DFT results

PbSnO₂ (P4/nmm) was studied in DFT-LDA, where its calculated largest gap near E_F equals 0.512 eV and its calculated HOMO-LUMO gap equals 0.512 eV.
ordered Cd₀.₄Zn₀.₆S (Cm) was studied in revPBE, where its calculated largest gap near E_F equals 1.497 eV and its calculated HOMO-LUMO gap equals 1.497 eV.
The point defect Cd_Bi in a sheet of SnBiSbSe₄ (1 in 4) was studied in GGA-PBEsol, where its calculated largest gap near E_F equals 0.449 eV and its calculated HOMO-LUMO gap equals 0.000 eV.
Within GGA-PBEsol, the point defect Y_Sr in monoclinic strontium chromate (1 in 4) is found to have a calculated largest gap near E_F of 2.545 eV and a calculated HOMO-LUMO gap of 0.000 eV. Measurements on SrCrO4 (P21/c) find an optical gap of 2.45 eV (taken as an indirect gap, at an unstated temperature, by optical absorption, on a single crystal).